CdAg (Pm-3m), on the lattice of MgAg; LDA (remark: doubtful); average band velocity magnitude at E_F: 15.01 10⁵ m/s
ZrHfSiGe (#6); MACE-MPA-0 (machine-learned potential); mean atomic volume: 17.9 Å³/atom
cubic perovskite CsCaBr3 (Pm-3m); revTPSS; Poisson's ratio from the Hill-averaged bulk and shear moduli: 0.259; v_L (polycrystal): 3.119 km s⁻¹; transverse sound velocity v_t of the polycrystalline aggregate: 1.780 km s⁻¹; Debye temperature (elastic): 175.6 K
KRbH4N2 (#6), -0.75% [100] uniaxial strain; LDA; mean atomic volume: 12.6 Å³/atom
InAl2BN4 (Amm2); MACE-MPA-0+D3(BJ) (machine-learned potential); mean atomic volume: 13.9 Å³/atom
Mo5Ge3 (I4/mcm); PW91 (remark: doubtful: the average over energy may be far from the value at the Fermi level itself, and can even change the other way); density of states within about 0.4 eV of the Fermi energy: 0.681 states/eV per atom
CsCl-type nickel monoaluminide, +0.75% isotropic strain within the (111) plane; rSCAN; mean atomic volume: 11.8 Å³/atom [experimental value: unstrained NiAl (Pm-3m): volume 11.96 Å³/atom (diffraction)]
BiSb3Te6 (Cm), +3% biaxial strain in the (100) plane, other dimensions held; PBE+D3(BJ) (remark: doubtful); density of states within about 0.2 eV of the Fermi energy: 0.059 states/eV per atom
V6SiAs (#200); GGA-PBEsol; density of states within about 0.2 eV of the Fermi energy: 1.070 states/eV per atom
Ga2TeSe (R3m); PBE+D3(BJ); mean atomic volume: 27.1 Å³/atom
alumina (#160); HSE06@PBE; theoretical minimum direct band gap: 5.955 eV [experimental value: Al2O3 (α (sapphire), R-3c): band gap 8.8 eV]
lithium gold antimonide LiAuSb (#215); LDA; density of states within about 0.4 eV of the Fermi energy: 0.426 states/eV per atom; ω_max(Γ) of the simulation cell: 323.1 cm⁻¹; energy difference ΔE with respect to the F-43m ordered configuration: 101.7 meV/atom
manganese niobium silicide MnNbSi2 (#4), +1.6% [010] uniaxial strain; GGA-PBEsol; density of states within about 0.2 eV of the Fermi energy: 0.689 states/eV per atom; DOS spin polarization near E_F: 1.25 %; maximum local spin moment: 1.079 μ_B; strain-induced change in total energy: 3.045 meV/atom; longitudinal stress in uniaxial tension (+) or compression (−): 4.360 GPa
PbSb2Te4, two-dimensional (2D) nanosheet; PET-OMat-S (machine-learned potential); mean 2D Young's modulus: 54.85 N/m
Fe6CoNi intermetallic (#38); EAM (force field); bulk elastic modulus: 168 GPa
Al6N5P (P3m1), +2% biaxial strain in the (0001) plane, other dimensions held; PET-MAD-S 1.6 (machine-learned potential); strain-induced change in total energy: 10.67 meV/atom; ⟨σ_∥⟩ (tension positive): 7.069 GPa
yttrium indium telluride YIn3Te4 (#97); r²SCAN; mean atomic volume: 29.6 Å³/atom
MoTi3Si3Ge (#6); GGA-PBEsol; density of states within about 0.2 eV of the Fermi energy: 0.632 states/eV per atom
CdFeBO4 (Pnma); PBE+U; magnetic moment per atom: 0.00 μB per atom
titanium dioxide (#9), in the GeO2 lattice; GGA-PBE; theoretical minimum direct band gap: 3.727 eV [experimental value: unstrained TiO2 (anatase, I41/amd): smallest direct gap 3.98 eV (experiment quoted from earlier work)]
ordered W0.5Mo0.5S2 (#187), +0.75% isotropic strain within the (0001) plane; GFN1-xTB (tight binding) (remark: doubtful: it relaxed to a cell whose proportions differ from the given one's by over 8%; without LO-TO splitting); maximum zone-center phonon frequency (no LO-TO splitting): 440 cm⁻¹
GaB3N3P (#156); PET-OMAD-S+D3(BJ) (machine-learned potential); mean atomic volume: 9.9 Å³/atom
indium monoselenide (#225), in the InTe lattice; PBEsol+SOC; density of states within about 0.2 eV of the Fermi energy: 0.651 states/eV per atom; average band velocity magnitude at E_F: 6.573 10⁵ m/s
lithium fluoride; B3LYP; theoretical band gap E_g: 12.07 eV [experimental value: band gap 13.6 eV (NaCl structure)]